Calculated properties

Crystal  Space group  Case  Functional  Remark  Result
cubic Cd2CrO4  Fd-3m, No. 227  double counting: following, kelvin: 600  PBEsol+DMFT at 600 K, paramagnetic  -  Eg (DMFT, paramagnetic) 1.2 eV; largest long-time local moment (z component, paramagnetic DMFT) 1.9 Bohr magnetons; maximum instantaneous local moment along a single axis (DMFT) 2.22 Bohr magnetons
tetragonal CuPdO2  I4122, No. 98  -  DFT-r2SCAN  -  computed direct gap Eg^dir 0.94 eV
MnFe2Ir2Pt  C2/m  -  DFT-r2SCAN  -  maximum magnetic moment on an individual atom 3.84 Bohr magnetons; spontaneous magnetization 0.00 T; Fermi-level spin polarization magnitude 0.0 %; energy by which FM order is favored over the best competing order -124.4 meV per magnetic atom
triclinic Rb5TlO4  P-1, No. 2  -  DFT-r2SCAN  the crystal is unstable  ΔE for O2 release 4.36 eV per molecule
tetragonal BeNiMnO4  P4122, No. 91  -  r²SCAN+U  -  enthalpy of formation -2.0 eV per atom
rhombohedral CsSbF6  R-3m, No. 166  -  PBE0  -  enthalpy of formation -2.7 eV per atom
K2GeO2S  C2/m  -  DFT-r2SCAN  -  ρ 2.76 g cm⁻³; decomposition energy (negative if stable) 34 meV/atom; E_coh 3.99 eV per atom
trigonal CaBePCl  P-3m1, No. 164  -  r²SCAN+rVV10  -  volume 20 A^3/atom
KLaBiFeO6  P21  -  r²SCAN+U  -  volume 13 A^3/atom
trigonal EuZnIO6  P312, No. 149  -  the Hubbard-I limit (on PBEsol, with multiplets scaled to measurement)  -  energy to transfer an electron from the filled bands into the 4f shell 2.65 eV; rare-earth valence (Hubbard-I) 3
triclinic PaNbO4Cl2  P-1, No. 2  spin polarization neglected  r²SCAN+rVV10  -  volume 20 A^3/atom
Ti2VCo  F-43m  -  DFT-r2SCAN  -  ρ 5.99 g cm⁻³; E_coh 4.67 eV per atom; density of states at the Fermi level 1.22 per eV per atom
orthorhombic Ba2LaCu2PdO7  Pmmm, No. 47  element: Cu  PET-OMat, harmonic (on a structure that the potential relaxed and DFT didn't)  -  MLIP-predicted lowest ω_opt(Γ) (< 0 if imaginary) -40 cm-1; ω_max(Γ) (MLIP, no LO-TO splitting) 578 cm-1; lowest phonon frequency at cell-doubling wavevectors from a machine-learning potential (negative if imaginary) -139 cm-1; largest imaginary phonon frequency from a machine-learning potential (given as negative, 0 if none) -139 cm-1; highest phonon frequency from a machine-learned interatomic potential 594 cm-1
monoclinic CsTi2Cl7  P2/c, No. 13  -  DFT-r2SCAN  -  ρ 2.95 g cm⁻³; decomposition energy (negative if stable) -15 meV/atom; E_coh 3.96 eV per atom
LaGdO3  P3m1  pH: 7  a Pourbaix diagram (r²SCAN+rVV10, with tabulated energies of ions and oxides)  -  aqueous decomposition free energy ΔG_pbx at 1.23 V and pH 7 0.37 eV per atom; fraction of non-O, non-H atoms dissolved or released as gas at pH 7 and 1.23 V 100 %; volume ratio of oxygen-containing solid products to the parent phase at pH 7 and 1.23 V 0.0
BiCdO2I  P21/m  -  DFT-HSE06  -  enthalpy of formation -1.0 eV per atom
hexagonal Sc5Ru3  P63/mcm, No. 193  -  DFT-r2SCAN  -  enthalpy of formation -0.5 eV per atom
monoclinic CaCuGe2O6  C2/c, No. 15  -  r²SCAN+rVV10  -  ρ 4.87 g cm⁻³; decomposition energy (negative if stable) 59 meV/atom; E_coh 5.14 eV per atom
EuNbVB6  P6mm  -  DFT-r2SCAN  -  computed band gap Eg 0.0 eV
rhombohedral BAsO3  R3c, No. 161  -  DFT-HSE06  -  computed direct gap Eg^dir 5.39 eV
NaBaOs2O6  P4/mmm  -  DFT-r2SCAN  -  computed band gap Eg 0.0 eV
rhombohedral Ca2EuNbO6  R3, No. 146  -  DFT-r2SCAN  -  volume 14 A^3/atom
rhombohedral La2CoMnO6  -  transition: Curie  PBE force theorem  -  θCW (magnetic force theorem) 466 K; magnon bandwidth from the magnetic force theorem 203 meV
trigonal Li2SiTeO6  P-31c, No. 163  -  r²SCAN+rVV10  -  computed band gap Eg 4.2 eV